Calculated properties

OSZn2 [P-4m2] by DFT-PBE → average volume per atom 15.9 A^3/atom
BiSb3Te6, I incorporated on the Te sublattice (ITe) (site 2 of 6) in a sheet, site fraction 1/12 by DFT-PBE → ΔE_sub 0.17 eV
ordered Si0.5Ge0.5 [R-3m], (0001) surface plane, 12.9 Å thick hydrogen-passivated film by DFT-PBE → surface energy γ relative to the bulk crystal and gas-phase H2 0.280 J/m^2
In2GaSbAs2 [P3m1], (11-20) surface, 8.8 Å film by DFT-PBE → ionization potential (IP) 4.79 eV
β-HgS [F-43m], Al substituting for Hg, 1 in 16 by mBJ → calculated max. energy gap near EF 0.724 eV, calculated electronic gap between occupied and empty levels 0.000 eV; vs measured: HgS (F-43m): optical gap = 0.54 eV (film, absorption edge from transmission and reflection)
gold thallium selenide AuTlSe2 [I-4m2], (1 0 0) surface plane, 9.2-Å-thick slab by DFT-r2SCAN → DOS within ~0.2 eV of EF 0.368 states/eV per atom
ordered In0.5Ga0.5Se [P-3m1], 2D sheet, 4L by PBE+D3(BJ) → ionization potential (IP) 5.45 eV
LiMnO4P [I-4], (1 0 0) surface plane, 4.8-Å-thick slab by DFT-PBEsol → nearest-neighbor distance averaged over all atoms 1.663 Å, extent of the slab's atomic coordinates along the surface normal 2.679 Å, minimum interatomic distance 1.542 Å
ScTaRuFe intermetallic [P4mm], (1 1 0) surface plane, 6.6-Å-thick slab by DFT-PBEsol → net magnetic moment μ 0.16 μ_B/atom
LiIr intermetallic [P-6m2] by DFT (LDA) → formation energy per atom -0.21 eV atom⁻¹
ordered Hf0.25Ti0.75Si0.75Ge0.25 [Pm] by DFT-PBE → DOS within ~0.4 eV of EF 0.407 states/eV per atom
Ir2PtNiSi4 [Pm] by SevenNet-l3i5 (machine-learned potential) → average volume per atom 14.2 A^3/atom
lutetium scandium nitride LuSc2N3 [P-3m1], C incorporated on the N sublattice (CN) (next to 6 Sc), 16.7% C substitution by DFT-PBEsol → a-axis lattice constant 3.225 Å, lattice parameter c 7.993 Å, mean distance between the dopant and its 6 nearest neighbours 2.331 Å, relative change in volume per atom 1.863 %
cobalt hafnium silicide Co2HfSi2 [I4/mmm], (1 0 0) surface plane, 3.7-Å-thick slab by optB86b-vdW → work function Φ 4.82 eV
tetragonal AgGaS2, (1 1 0) surface plane, 6.0-Å-thick slab by rev-vdW-DF2 (remark: doubtful: it includes the strain energy of another functional's geometry) → surface energy 0.54 J/m^2
galena (PbS) [Fm-3m] by MACE-MPA-0 (machine-learned potential) → longitudinal sound speed in the polycrystalline material 3.387 km/s, speed of sound (shear waves, polycrystal) 1.861 km/s, θD^el 205.2 K; vs measured: longitudinal speed of sound = 3450 m/s (300 K, ultrasonic pulse-echo), transverse speed of sound = 2.05 km/s (from the shear modulus and density), Debye temperature = 229 K (rock salt, 300 K)
Pt3Ni4 intermetallic [C2/m] by MEAM (force field) → average volume per atom 12.8 A^3/atom
CO2 [P3221], (0001) surface, 4.6 Å film by PET-MAD-S 1.6 (machine-learned potential) → surface energy -0.90 J/m^2
gallium telluride Ga3Te4 [Fd-3m], Zn incorporated on the Ga sublattice (ZnGa) (4-fold site), 8.33% Zn substitution by DFT-r2SCAN → DOS within ~0.4 eV of EF 0.255 states/eV per atom
hafnium tantalum carbide HfTa2C3 [Immm], B incorporated on the C sublattice (BC) (site 2 of 2), 16.7% B substitution by WC → DOS within ~0.4 eV of EF 0.277 states/eV per atom
Al3GaP4 [P-43m], neutral Al vacancy, 32-atom cell by DFT-HSE06 (remark: doubtful) → calculated max. energy gap near EF 1.124 eV, net magnetic moment of the simulation cell (spin only) 3 Bohr magnetons, maximum site-projected spin moment 0.304 Bohr magnetons
gallium aluminum arsenide GaAl2As3 [I-4m2] by HSE06@PBE → calculated Eg (direct) 1.783 eV
ordered Hg0.5Zn0.5Te [R3m], (11-20) surface plane, 6.7-Å-thick slab by DFT-PBEsol → calculated Eg (direct) 1.124 eV
CsCaBr3 [P63/mmc] by DFT-r2SCAN → a-axis lattice constant 7.848 Å, lattice parameter c 7.121 Å
BiSbSeTe2 [R3m], 2D sheet, 2L by PBE+D3(BJ) → energy of cleavage 0.47 J/m^2
strontium gold carbide Sr2AuC [Cmcm], (0 0 1) surface plane, 12.5-Å-thick slab by DFT-PBE → work function Φ 2.90 eV
Ta3MoWC5 [Imm2] by PET-MAD-S 1.6 (machine-learned potential) (remark: doubtful: the cell and its end members may not have kept one structure) → mixing energy relative to Ta3Mo2C5 and Ta3W2C5 in the Immm structure -1.570 meV per atom
ordered Ge0.5Si0.5S2 [I-4] by HSE06@PBE → calculated max. energy gap near EF 3.347 eV, calculated electronic gap between occupied and empty levels 3.347 eV
ordered MgSn0.5Si0.5N2 [I-4] by vdW-DF-C09 (remark: doubtful: it includes the strain energy of another functional's geometry) → formation energy per atom -1.01 eV atom⁻¹
MgO3Si [C2/m], neutral vacancy on the O sublattice (VO) (next to 3 Si), supercell size: 30 atoms by PBE+D3(BJ) → calculated max. energy gap near EF 3.007 eV, calculated electronic gap between occupied and empty levels 3.007 eV; vs measured: undoped MgO3Si (enstatite, Pbca): band gap = 8.8 eV (300 K, normal-incidence specular reflectance)
ordered Ga0.6Al0.4As0.2Sb0.8 [Cm] by SevenNet-0 (machine-learned potential) → average volume per atom 28.7 A^3/atom
ordered Mg0.25Zn0.75S [P3m1], neutral vacancy on the Zn sublattice (VZn) (site 1 of 3), 32-atom supercell, referenced to the pure elements by DFT-r2SCAN (remark: doubtful: it includes the strain energy of another functional's geometry) → defect formation enthalpy ΔHf 4.63 eV